formula, space group, system, observed, functional, remark, result
rhombohedral Si2CGe, R3m, "(11-20) surface plane, 3.4 Å thin film", -, DFT (PBE), -, ⟨d_NN⟩ 1.938 Å; extent of the slab's atomic coordinates along the surface normal 2.944 Å; closest atom–atom distance 1.778 Å
rhombohedral PbCdTe2, R-3m, "(11-20) surface plane, 8.8 Å thin film", -, DFT (PBEsol), -, ⟨d_NN⟩ 2.860 Å; extent of the slab's atomic coordinates along the surface normal 7.434 Å; closest atom–atom distance 2.786 Å
tetragonal Cu2ZnSnS4, I-42m, "In substituting for Zn, 1 of 4 replaced", -, DFT (PBEsol), -, length of lattice vector a 5.444 Å; unit-cell edge length c 10.77 Å; average of the 4 shortest interatomic distances from the doping site 2.489 Å; volume change per atom 2.647 %
NaCl-type BaTe, -, "(110) surface plane, 19.7 Å thin film", "BaTe (cubic, Fm-3m): ionisation energy = 4.8 eV (298 K, photoelectric threshold)", hybrid DFT (HSE06), -, E_vac − E_VBM 4.41 eV
trigonal Mg2CdZn3O6, P3m1, "H substituting for O (site 3 of 6), 1 of 18 replaced", -, DFT (PBE), -, energy of substitution 4.73 eV
fluorite-type CoSi2, -, -, "a = 5.376 Å (fluorite type), density = 4.95 g/cm³ (cubic)", DFT (PBE), -, length of lattice vector a 5.359 Å; mass density 4.967 g/cm³; ⟨d_NN⟩ 2.321 Å; closest atom–atom distance 2.321 Å
orthorhombic KNaTe, Pnma, "(001) surface plane, 9.4 Å thin film", -, DFT (PBE), -, computed bandgap energy 1.79 eV
4H-SnS2, -, "freestanding sheet, 1L", -, PBE+D3(BJ), -, reciprocal of the direction-averaged inverse hole effective mass 0.475 m0
orthorhombic Ca2Sn, Pnma, "(001) surface plane, 19.2 Å thin film", -, PET-OMAD-S (machine-learned potential), -, surface energy 0.96 J m⁻²
trigonal ordered Mg0.5Zn0.5Te, P3m1, "(11-20) surface plane, 8.9 Å thin film", -, r2SCAN+rVV10, -, E_vac − E_VBM 5.89 eV
Sn2S3Se, P3m1, "Bi substituting for S (site 2 of 6), 16.7% Bi", -, DFT (LDA), -, computed gap between the highest occupied and lowest unoccupied levels 0.000 eV
rhombohedral ZnGeN2, R3m, "(11-20) surface plane, 6.4 Å thin film", "bulk ZnGeN2 (Pna21): band gap = 3.2 eV (powder, diffuse reflectance at room temperature)", DFT (PBEsol), -, computed min. direct gap 0.793 eV
monoclinic NbAs2, C2/m, "(100) surface plane, 16.3 Å thin film", -, DFT (PBEsol), -, surface energy 1.67 J m⁻²
In2AlAsSb2, Imm2, "(010) surface, 19.8 Å film", -, DFT (PBEsol), -, computed bandgap energy 0.28 eV
zinc-blende GaP, F-43m, -, "longitudinal speed of sound = 6.33 km/s, transverse speed of sound = 3.75 km/s, Debye temperature = 460 K (cubic)", DFT (PBEsol), -, polycrystalline longitudinal elastic wave velocity v_l 6.126 km/s; polycrystalline shear wave velocity 3.573 km/s; Debye temperature (elastic) 434.1 K
hexagonal RbLiO, P6_3/mmc, "Pb substituting for Li, 1 of 8 replaced", -, SCAN, doubtful, net spin magnetisation per cell 1 μ_B
L21 ScCu2In, -, -, -, DFT (PBE), -, N(E) within ~0.2 eV of E_F 0.361 states/eV per atom; average electron speed at the Fermi level 5.981 10⁵ m/s
orthorhombic CrTiS4, Cmmm, "neutral Cr-site vacancy, 24-site supercell", -, revPBE, -, N(E) within ~0.4 eV of E_F 0.511 states/eV per atom; spin polarisation near the Fermi level 49.13 %; net spin magnetisation per cell 2.758 μ_B; maximum local spin moment 2.246 μ_B
HfZrSiGeO8, I-4m2, -, -, MS2, -, electron effective mass 1.61 m0
trigonal ordered Mg0.5Zn0.5O, P3m1, -, Mg0.5Zn0.5O (alloy): band gap = 4.5 eV (film), PBEsol0, -, computed largest energy gap near the Fermi level 3.886 eV; computed gap between the highest occupied and lowest unoccupied levels 3.886 eV
ordered Sn0.5Ge0.5Te2, -, freestanding sheet, -, PBE+SOC, -, N(E) within ~0.4 eV of E_F 0.685 states/eV per atom
tetragonal Zn6Te5Se, P-4m2, -, -, Stillinger-Weber (force field), -, average volume per atom 27.4 Å^3/atom
vacancy-ordered double perovskite Cs2ZrI6, -, -, -, WC, doubtful: it includes the strain energy of another functional's geometry, formation energy per atom -1.46 eV/atom
PdAu, R-3m, -, -, DFT (PBE), -, N(E) within ~0.2 eV of E_F 0.631 states/eV per atom; average electron speed at the Fermi level 5.248 10⁵ m/s
monoclinic AlCu, P2_1/m, "(010) surface plane, 4.1 Å thin film", -, MACE-MPA-0 (machine-learned potential), -, surface energy 1.29 J m⁻²
monoclinic ordered Sn0.05Ge0.05Si0.9, Cm, -, -, GFN1-xTB (tight binding), -, bulk elastic modulus 81 GPa
CuAl4, Immm, -, -, EAM (force field), -, average volume per atom 14.3 Å^3/atom
hexagonal ordered W0.5Mo0.5Te2, P-6m2, "neutral Te on the Mo site, 24-site supercell", -, rev-vdW-DF2, -, mean outward NN displacement Δr around the defect 0.271 Å; largest atomic shift in the host crystal 0.613 Å
CdI2-type FeBr2, P-3m1, "sheet, 1 layer", -, DFT (LDA), -, electron work function 5.39 eV
wurtzite AlP, P63mc, "(10-10) surface, 10.0 Å film", -, HSE06@PBE, -, CBM depth below vacuum 3.60 eV
wurtzite AlN, P63mc, "neutral Al interstitial, 48-atom cell, Al-rich", -, DFT (PBE), -, formation enthalpy 9.45 eV
manganite (HMnO2), -, "N substituting for O (3-fold site), 1 of 16 replaced", -, HSEsol, -, computed largest energy gap near the Fermi level 1.943 eV; computed gap between the highest occupied and lowest unoccupied levels 1.943 eV; net spin magnetisation per cell 1 μ_B; maximum local spin moment 3.303 μ_B